compound & symmetry & experimental value & functional & result \\
\hline
In$_2$PaPF$_{12}$ & R$\bar{3}$ & - & r2SCAN & formation energy -3.04 eV/atom \\
FeNi$_2$LiO$_4$ & P2/m & - & HSE06 & volume 8.9 Å³/atom \\
Mg$_2$Ag$_5$F$_7$ & Cmmm & - & r2SCAN & volume 14.1 Å³/atom \\
Ni$_2$K$_5$O$_6$ & Cm & - & r2SCAN & largest atomic moment 1.87 μB; magnetisation 0.00 T; lead of parallel spins over the best other order -4 meV per magnetic atom \\
AgCsC$_2$ & P4/mmm & - & the RPA on formation and cohesion (on PBEsol's orbitals) & formation energy by the RPA 0.27 eV per atom; cohesive energy by the RPA 4.05 eV per atom \\
L12 FePd3 & Pm-3m & bulk modulus = 183 GPa (atomically ordered cubic (Cu3Au type), high-pressure powder neutron diffraction) & r2SCAN & bulk modulus 187 GPa \\
trirutile V$_2$LiF$_6$ & - & - & r2SCAN+U & largest atomic moment 1.92 μB; magnetisation 0.58 T; size of the spin polarisation at Fermi level 100 %; lead of parallel spins over the best other order 13 meV per magnetic atom \\
Mn$_3$Rb$_2$F$_{12}$ & R$\bar{3}$m & - & r2SCAN+U & formation energy -2.83 eV/atom \\
Mg2SnGeP4 & I-4 & - & r2SCANh & computed least direct gap 2.35 eV; density 3.23 g/cm³; energy above competing phases 6 meV/atom \\
Ir$_4$GdSi & Cmmm & - & r2SCAN & computed band gap 0.00 eV \\
CoLa$_3$O$_6$ & R$\bar{3}$ & - & a learned potential, on a structure that the potential relaxed and DFT didn't & volume by a learned potential, on a structure that it relaxed and DFT didn't 13.88 Å³ per atom; formation energy by a learned potential, on a structure that it relaxed and DFT didn't -3.013 eV per atom; energy above rivals by a learned potential, on a structure that it relaxed and DFT didn't 155 meV per atom \\
CuFeO$_5$As & C2/c & - & r2SCAN & volume 11.5 Å³/atom \\
BiInTi$_6$ & Pm$\bar{3}$ & - & PBE & magnetic moment 0.15 μB/atom \\
InPb$_2$IBr$_4$ & I4/mcm & - & r2SCAN+rVV10 & density 6.29 g/cm³; energy above competing phases 46 meV/atom; cohesive energy 2.91 eV/atom \\
cubic V$_4$GaSe$_8$ & - & - & PBE & formation energy -0.74 eV/atom \\
Al$_2$RuRe & P4/nmm & - & r2SCAN & bulk modulus 221 GPa \\